Calculated properties

crystal & symmetry & system & method & remark & conduction band minimum below the vacuum level [eV] & expt. \\
\hline
PbGeO$_3$ (lead metagermanate) & C2/m, no. 12 & (001)-oriented surface, 13.4 Å film & DFT-PBEsol & - & 4.09 & - \\
ordered ZnS$_{0.5}$Se$_{0.5}$ & R3m, no. 160 & (11-20)-oriented surface, 4.0 Å film & DFT-PBE & - & 3.37 & - \\
InGaAlAs$_3$ & - & (11-20) slab, about 8 Å thick (on the ordered crystal's own axes), with Sb for the outermost As & HSE06@PBE & - & 3.74 & - \\
Cs$_2$SnI$_6$ (dicesium tin hexaiodide) & Fm-3m, no. 225 & (111)-oriented surface, 13.9 Å film & PBE0@PBE & - & 4.88 & - \\
ordered Hf$_{0.5}$Zr$_{0.5}$PCl & - & 2D slab & HSE06@PBE & doubtful: the step to a band edge, which was taken from another method's bands, may not hold here & 4.22 & - \\
orthorhombic germanium(II) sulfide & - & 2D slab, 2 layers & DFT (LDA) & - & 3.77 & GeS (Pnma): electron affinity 4.11 eV (photoemission ionisation energy minus band gap) \\
In2S3 & - & sheet & DFT-PBE & - & 5.75 & - \\
WS$_2$ (tungsten(IV) sulfide) & - & neutral V$_{S}$ in a sheet, under +1.2% of biaxial strain in its plane, 36-atom cell & DFT-PBEsol & - & 4.44 & - \\
Sn6TeSSe10 & - & 2D slab & DFT-PBEsol & doubtful & 5.26 & - \\
LiAlS2 & R3m & (11-20) surface, 5.7 Å film & PBE+D3(BJ) & - & 4.20 & - \\
PbSbAsO$_6$ & P312, no. 149 & (11-20)-oriented surface, 7.8 Å film & vdW-DF & - & 4.78 & - \\
Sn3SiS8 & - & neutral Si-on-Sn antisite (site 1 of 2) in a sheet, 24-atom cell & DFT (LDA) & - & 5.70 & - \\
GeSe (germanium(II) selenide) & - & Pb$_{Ge}$ in a sheet, 1 in 16 & HSE06@PBE & doubtful & 2.96 & - \\
Si$_3$H & P-3m1, no. 164 & 2D slab, 1 layer & DFT (LDA) & - & 3.97 & - \\
ZnO (zinc monoxide) & P4$_2$/mnm, no. 136 & (100)-oriented surface, 11.0 Å film & HSE06@PBE & - & 4.36 & ZnO (wurtzite, P63mc): electron affinity 4.35 eV \\
HfSiO4 & Cmmm & (010) surface, 13.1 Å film & rSCAN & - & 5.38 & - \\